DFT results

NiAs-type AlAs (P63/mmc, hexagonal), -1.2% biaxial strain in the (0001) plane by PBEsol -> density of states within about 0.2 eV of the Fermi level 0.225 states/eV per atom, mean Fermi velocity 6.214 10⁵ m/s, energy relative to the unstrained cell 2.125 meV/atom, mean in-plane stress, positive in tension -1.823 GPa
LiAuH2 (R-3m), -3% uniaxial strain along [0001] by PET-MAD-S 1.6 (machine-learned potential) -> volume 10 Å³/atom
fluorite-type AuIn2 by PBEsol -> formation energy -0.3 eV/atom [lab value: formation enthalpy -0.26 eV/atom (298.15 K)]
CaMg5Se6 (C2/m, monoclinic), at 8 GPa by vdW-DF-C09 -> volume 19 Å³/atom
Gd4O4SeS (C2/m, monoclinic) by HSE06 -> volume 18 Å³/atom
A15 W by PBEsol -> longitudinal speed of sound in a polycrystal 5.188 km/s, transverse speed of sound in a polycrystal 2.756 km/s, elastic Debye temperature 364.1 K [lab value: W (3-layer polytype, Im-3m): Debye temperature 310 K (calorimetric, fitted where Cm = half of 3R); W (Im-3m): transverse speed of sound 2890 m/s (298 K, annealed); W (Pm-3n): longitudinal speed of sound 4.907 km/s (film, picosecond ultrasonics)]
Hf2MoRu (P4/mmm, tetragonal) by LDA (remark: without LO-TO splitting) -> highest zone-center phonon 216 cm-1
half-Heusler TaIrSn by HSE06 -> electron effective mass 0.29 m_e
Si7C (Cm, monoclinic) by rVV10 (remark: doubtful: it includes the strain energy of another functional's geometry) -> formation energy 0.2 eV/atom
Ag2ZnSiTe4 (I-42m, tetragonal) by PET-OMat-S (machine-learned potential) -> elastic constant C44 21.64 GPa, highest zone-centre vibration of the computed cell 325.6 cm⁻¹, Poisson's ratio (Hill average) 0.326, longitudinal speed of sound in a polycrystal 3.318 km/s, transverse speed of sound in a polycrystal 1.688 km/s, elastic Debye temperature 179.5 K
ordered CuAlSe0.5S1.5 (C2, monoclinic), +2% uniaxial strain along [010] by PET-OMAD-S (machine-learned potential) -> energy relative to the unstrained cell 1.256 meV/atom, uniaxial stress, positive in tension 1.106 GPa
triclinic Sr2MgMoO6 by PET-OMAD-S (machine-learned potential) (remark: without LO-TO splitting) -> highest zone-center phonon 809 cm-1